How well do first-principles methods describe Ba3N (P63/mcm)?

### Lattice constant c
| source | value | notes |
|---|---|---|
| DFT (PBEsol) | 6.923 Å | calculated |
| DFT (PBE) | 7.057 Å | calculated |
| experiment | 7.05 Å | experimental cell |
| experiment | 7.05 Å | 293 K |

### Lattice constant a
| source | value | notes |
|---|---|---|
| DFT (PBE) | 7.712 Å | calculated |
| DFT (PBEsol) | 7.536 Å | calculated |
| experiment | 7.642 Å | 293 K |
| experiment | 7.642 Å | experimental cell |

### Band gap
| source | value | notes |
|---|---|---|
| r2SCAN+rVV10 | 0.00 eV | calculated |
| r2SCAN+D3 | 0.00 eV | calculated |
| MS2 | 0.00 eV | calculated |
| AM05 | 0.00 eV | calculated |
| r2SCAN+D4 | 0.00 eV | calculated |
| DFT-LDA | 0.00 eV | calculated |
| PBE+D3 | 0.00 eV | calculated |
| DFT (PBE) | 0.00 eV | calculated |
| hybrid DFT (HSE06) | 0.00 eV | calculated |
| PW91 | 0.00 eV | calculated |
| DFT (PBEsol) | 0.00 eV | calculated |
| experiment | 0 eV | metallic, no gap |